AgCuSe4SiZn (I-4, tetragonal), +1% (100) biaxial strain
functional: r²SCAN+SOC
calculated band gap: 0.7 eV

GeIKO6 (P312, trigonal), uniaxial strain ∥ [1-100]: +2.4%
functional: PBEsol0
calculated band gap: 5.5 eV

In2Na2S3Se (C2, monoclinic), keeping the Ag2In2S3Se lattice
functional: r²SCANh
calculated band gap: 3.2 eV
experimental value: unstrained NaInS1.5Se0.5 (alloy, R-3m): band gap = 2.89 eV (optical reflectance)

Al3Co2Ir (Cmmm, orthorhombic)
functional: HSE06 hybrid DFT
calculated band gap: 0.0 eV

HfS3 (P21/m), +1.5% uniaxial strain along [010]
functional: SOGGA11-X
calculated band gap: 3.8 eV
experimental value: unstrained HfS3 (ZrSe3 type, P21/m): optical gap = 2.8 eV (optical absorption)

InN8Sc7 (P4/mmm, tetragonal)
functional: PBE0
calculated band gap: 1.7 eV

YRh2Sn (I4/mmm)
functional: DFT-LDA
calculated band gap: 0.0 eV

BKO2 (C2/m, monoclinic)
functional: GW (G₀W₀@HSE06)
calculated band gap: 8.4 eV

BaCa2OSb2Sr (I4mm, tetragonal), -3.6% (001) biaxial strain
functional: HSE06 hybrid DFT
calculated band gap: 1.1 eV

BeZnGe2As4 (I-4), +0.5% uniaxial strain along [110]
functional: MN12-SX
calculated band gap: 1.0 eV

CuInMg2S4 (I-42m, tetragonal)
functional: r2SCAN meta-GGA
calculated band gap: 1.5 eV

Pd2Ta (Immm, orthorhombic)
functional: SCAN+rVV10
calculated band gap: 0.0 eV

CdNaRbTe2 (I-4m2, tetragonal)
functional: HSE06 hybrid DFT
calculated band gap: 1.8 eV

F2SeSr2 (I4/mmm, tetragonal)
functional: HSE06 hybrid DFT
calculated band gap: 4.1 eV

H4KPt2Rb3 (P-4m2, tetragonal), -2.4% strain along the [100] axis, no transverse cell relaxation
functional: HLE17
calculated band gap: 2.9 eV

BaH6Pd (R-3m, rhombohedral), keeping the SrPdH6 lattice
functional: r2SCAN meta-GGA
calculated band gap: 2.3 eV

ScAs3Se4Te2 (Cm)
functional: r²SCAN+rVV10
calculated band gap: 0.5 eV

GaIn5Sb6 (P3m1, trigonal)
functional: TASK
calculated band gap: 0.0 eV

CuGaMg6 (I4/mmm, tetragonal)
functional: r2SCAN meta-GGA
calculated band gap: 0.0 eV

GeMgO4Zn (Imma, orthorhombic), keeping the MgZnSnO4 lattice
functional: DD-r²SCANH+SOC
calculated band gap: 4.7 eV

CaGa2Mg2N4 (Cm, monoclinic)
functional: evGW@r²SCAN
calculated band gap: 3.2 eV

BaInPt4 (F-43m, cubic)
functional: SCAN+rVV10
calculated band gap: 0.0 eV

graphite (C) (P63/mmc)
functional: rVV10
calculated band gap: 0.0 eV
experimental value: band gap = 0.0 eV (graphite, 0 K)

BaSrMgB2S6 (Cm), +2% biaxial strain in the (100) plane
functional: rev-vdW-DF2
calculated band gap: 1.7 eV

InLuSe2 (R3m, rhombohedral), (0001) biaxial strain, ε∥ = +1%, ε⊥ = 0
functional: OFR2
calculated band gap: 0.8 eV

HfIn2MgO6 (R3, rhombohedral), uniaxial strain ∥ [11-20]: -1.5%
functional: HSE06 hybrid DFT
calculated band gap: 4.3 eV

Cu2GeS2Te (Imm2, orthorhombic), +2% strain along the [010] axis, no transverse cell relaxation
functional: DFT (PBEsol)
remark: doubtful: the gap is so narrow that the bands may be crossed or inverted
calculated band gap: 0.1 eV

S4Te2Zr3 (P3m1, trigonal), -1% (0001) biaxial strain
functional: HSE12s
calculated band gap: 0.0 eV

CHfN3V3 (Amm2, orthorhombic)
functional: HISS
calculated band gap: 0.0 eV

AsAuTe4 (C2/m, monoclinic), 6 GPa
functional: r²SCAN+SOC
calculated band gap: 0.0 eV

AsBr5K2 (C2, monoclinic)
functional: r²SCAN+D3(BJ)
calculated band gap: 2.3 eV

In6As5N (P31m)
functional: HSE06 hybrid DFT
calculated band gap: 0.0 eV